First-principles data

Q: What does DFT (PBEsol) give for trigonal CuPdSn2 (P3m1) (at the lattice parameters of AuCuSn2)?
A: The density of states within about 0.4 eV of the Fermi level is 0.432 states/eV per atom.

Task: estimate the DFT (PBE) result for monoclinic CoFe2Mn (C2/m) (-2.4% [100] uniaxial strain).
Answer: magnetic moment 2.0 μB per atom

Task: estimate the rev-vdW-DF2 result for trigonal SSe7W4 (P3m1) (+0.8% equibiaxial strain in (0001)).
Answer: strain normal to the (0001) plane -0.364 %

Task: estimate the AM05+U result for trigonal MgO2Zn (P3m1) (33% unlike-species pairs, P3m1 ordering) (remark: doubtful: it includes the strain energy of another functional's geometry).
Answer: energy relative to the P3m1 order with 17% unlike pairs -2.361 meV/atom

Q: What does rev-vdW-DF2 give for hexagonal CaH2NY (P-6m2)?
A: The volume is 21 Å³ per atom.

Q: What does DFT-LDA give for C15 Mo2Zr (Fd-3m) (-0.8% equibiaxial strain in (001))?
A: The density of states within about 0.2 eV of the Fermi level is 0.532 states/eV per atom, the energy relative to the unstrained cell is 1.667 meV/atom and the mean in-plane stress, positive in tension is -1.920 GPa.

Q: What does r2SCAN meta-GGA give for tetragonal Hf2O8TiZr (P-42m) (remark: doubtful)?
A: The electron effective mass is 2.04 electron masses.

Q: What does DFT (PBEsol) give for rhombohedral GeSn (R3m) (+1% equibiaxial strain in (0001))?
A: The density of states within about 0.2 eV of the Fermi level is 0.127 states/eV per atom, the energy relative to the unstrained cell is 1.626 meV/atom and the mean in-plane stress, positive in tension is 0.952 GPa.

Q: What does PET-OMat-S (machine-learned potential) give for rhombohedral GeLi2O6Te (R3) (+1% equibiaxial strain in (0001))?
A: The energy relative to the unstrained cell is 1.622 meV/atom and the mean in-plane stress, positive in tension is 2.600 GPa.

Task: estimate the PBE+D3(BJ) result for ScB3N4 (Imm2).
Answer: volume 10 Å³ per atom

Task: estimate the DFT (PBE) result for monoclinic C8Si7Sn (Cm) (-1.5% [001] uniaxial strain).
Answer: lattice constant a 21.40 Å, lattice constant b 3.164 Å, lattice constant c 5.389 Å, density 3.868 g/cm³, mean distance to the nearest neighbour 1.897 Å and shortest distance from Si to its first shell of neighbours 1.819 Å

Q: What does PET-OMAD-S (machine-learned potential) give for zinc-blende tin carbide?
A: The volume is 16 Å³ per atom.

Q: What does RPBE give for cubic tantalum nitride?
A: The volume is 11 Å³ per atom.
Experiment gives TaN (P6/mmm) a volume of 11.28 Å³/atom (diffraction).

Task: estimate the MACE-MPA-0 (machine-learned potential) result for trigonal H6KLaMg (P3m1).
Answer: formation energy -0.4 eV per atom

Task: estimate the DFT (PBE) result for tetragonal AlNb2TaW4 (P4/mmm).
Answer: elastic constant C33 294.5 GPa, elastic constant C44 75.68 GPa, Poisson's ratio (Hill average) 0.351, longitudinal speed of sound in a polycrystal 4.766 km/s, transverse speed of sound in a polycrystal 2.284 km/s and elastic Debye temperature 298.7 K

Q: What does PET-MAD-S 1.6+D3(BJ) (machine-learned potential) give for Pt3S2Se4 (C2/m) (-1.6% biaxial strain in the (001) plane)?
A: The volume is 20 Å³ per atom.